First-principles data

## LaBrI2, S_Br center in a sheet, on 1 of 8 sublattice sites
hybrid DFT (HSE06) results
unit-cell parameter a: 4.371 Å
cell parameter along the b axis: 9.942 Å
vertical distance between the top and bottom atoms: 4.188 Å
average bond length at the dopant site (2 nearest neighbors): 2.832 Å
per-atom area change ΔA/A0: -0.485 %

## Ti5Si4 in P41212, Ga_Si center (site 2 of 2), on 1 of 16 sublattice sites
DFT (r2SCAN) results
unit-cell parameter a: 6.701 Å
lattice parameter c: 12.16 Å
average bond length at the dopant site (9 nearest neighbors): 2.679 Å
relative change in mean atomic volume: 0.542 %

## Ga3AlNAs3 in Pmm2
DFT (r2SCAN) results
unit-cell parameter a: 3.759 Å
cell parameter along the b axis: 7.686 Å
lattice parameter c: 5.291 Å
ρ_calc: 5.160 g cm⁻³
average nearest-neighbour interatomic distance: 2.214 Å
average bond length from N to its 4 closest atoms: 2.049 Å

## Ga4As3Bi in Amm2, Ge_As center (site 1 of 2), with 16.7% germanium
DFT (r2SCAN) results
unit-cell parameter a: 4.062 Å
cell parameter along the b axis: 8.271 Å
lattice parameter c: 11.84 Å
average bond length at the dopant site (4 nearest neighbors): 2.432 Å
relative change in mean atomic volume: -0.353 %

## LN-type SnZnO3, Hf_Sn center, on 1 of 8 sublattice sites
DFT (r2SCAN) results
unit-cell parameter a: 5.271 Å
lattice parameter c: 14.07 Å
average bond length at the dopant site (6 nearest neighbors): 2.085 Å
relative change in mean atomic volume: 0.374 %

## Ni2NpGe2 in I4/mmm
DFT (PBEsol) results
remark: not the ground state
unit-cell parameter a: 3.985 Å
lattice parameter c: 9.794 Å
ρ_calc: 10.67 g cm⁻³
average nearest-neighbour interatomic distance: 2.480 Å
minimum atomic pair distance r_min: 2.331 Å
lab value: c = 9.556 Å (ThCr2Si2 type)

## 3R-CuCNS
hybrid DFT (HSE06) results
unit-cell parameter a: 3.891 Å
lattice parameter c: 16.42 Å
lab value: a = 3.857, c = 16.449 Å (3-layer polytype, powder X-ray diffraction)

## La2BaO4 in Fd-3m, Y_La center, on 1 of 8 sublattice sites
DFT (PBEsol) results
unit-cell parameter a: 10.33 Å
average bond length at the dopant site (6 nearest neighbors): 2.308 Å
relative change in mean atomic volume: -1.913 %

## B11 TiAu in P4/nmm, Pb substituting for Au, 1 in 16
DFT (r2SCAN) results
unit-cell parameter a: 3.338 Å
lattice parameter c: 6.122 Å
average bond length at the dopant site (14 nearest neighbors): 3.051 Å
relative change in mean atomic volume: 1.359 %

## ordered BaHf0.5Zr0.5O3 in Fm-3m
DFT (PBEsol) results
unit-cell parameter a: 8.328 Å
ρ_calc: 7.363 g cm⁻³
average nearest-neighbour interatomic distance: 2.248 Å
average bond length from Ba to its 12 closest atoms: 2.945 Å

## GaMo6Si in Pm-3, In_Si center, on 1 of 4 sublattice sites
DFT (r2SCAN) results
unit-cell parameter a: 4.938 Å
average bond length at the dopant site (12 nearest neighbors): 2.824 Å
relative change in mean atomic volume: 1.647 %

## cubic ZrBaO3, Gd_Ba center, with 12.5% gadolinium
DFT (PBEsol) results
unit-cell parameter a: 4.165 Å
average bond length at the dopant site (12 nearest neighbors): 2.877 Å
relative change in mean atomic volume: -1.126 %

## In2Sc3Y2N7 in I4mm, C_N center (next to 1 In and 5 Sc), with 7.14% carbon
DFT (r2SCAN) results
unit-cell parameter a: 3.328 Å
lattice parameter c: 32.60 Å
average bond length at the dopant site (6 nearest neighbors): 2.322 Å
relative change in mean atomic volume: 0.757 %

## In6GaN7 in I-4m2
DFT (r2SCAN) results
unit-cell parameter a: 3.477 Å
lattice parameter c: 34.62 Å

## InSiTe3 in P-31m, Al substituting for In, 1 in 6
r2SCAN+D3(BJ) results
unit-cell parameter a: 7.046 Å
lattice parameter c: 7.217 Å
average bond length at the dopant site (6 nearest neighbors): 2.864 Å
relative change in mean atomic volume: -1.070 %

## La4SSe5 in Immm
DFT (r2SCAN) results
unit-cell parameter a: 4.360 Å
cell parameter along the b axis: 8.117 Å
lattice parameter c: 17.82 Å
ρ_calc: 5.175 g cm⁻³
average nearest-neighbour interatomic distance: 2.969 Å
minimum atomic pair distance r_min: 2.944 Å

## ordered Cd0.75Zn0.25S in P-4m2, Hg_Cd center (site 2 of 2), on 1 of 12 sublattice sites
DFT (r2SCAN) results
unit-cell parameter a: 4.050 Å
lattice parameter c: 11.63 Å
average bond length at the dopant site (4 nearest neighbors): 2.557 Å
relative change in mean atomic volume: 0.171 %

## ordered Rb0.5Na0.5MgP in P4mm, As_P center (site 2 of 2), with 6.25% arsenic
hybrid DFT (HSE06) results
unit-cell parameter a: 4.375 Å
average bond length at the dopant site (4 nearest neighbors): 2.668 Å

## Ag3SbTe4 in C2/m, Bi_Te center (next to 4 Ag and 2 Sb), on 1 of 12 sublattice sites
DFT (r2SCAN) results
unit-cell parameter a: 11.78 Å
cell parameter along the b axis: 8.447 Å
lattice parameter c: 4.350 Å
average bond length at the dopant site (6 nearest neighbors): 3.042 Å
relative change in mean atomic volume: 0.512 %

## CoRbF3 in P4/mmm, Cu_Co center, on 1 of 6 sublattice sites
DFT (PBEsol) results
unit-cell parameter a: 4.050 Å
lattice parameter c: 4.155 Å
average bond length at the dopant site (6 nearest neighbors): 2.117 Å
relative change in mean atomic volume: 0.412 %

## NiRb2Cl5 in I4mm
hybrid DFT (HSE06) results
unit-cell parameter a: 7.195 Å
lattice parameter c: 9.564 Å

## In2AsSb in I-42d, S substituting for As, 1 in 8
DFT (r2SCAN) results
unit-cell parameter a: 6.356 Å
lattice parameter c: 12.62 Å
average bond length at the dopant site (4 nearest neighbors): 2.683 Å
relative change in mean atomic volume: 0.422 %

## Ni3AuInBi in P3m1
DFT (r2SCAN) results
unit-cell parameter a: 4.447 Å
lattice parameter c: 5.452 Å

## skippenite (Bi2Se2Te) in R-3m, Lu_Bi center, with 7.14% lutetium
HSE06+D3 results
unit-cell parameter a: 4.211 Å
lattice parameter c: 30.00 Å
average bond length at the dopant site (6 nearest neighbors): 2.940 Å
relative change in mean atomic volume: -0.510 %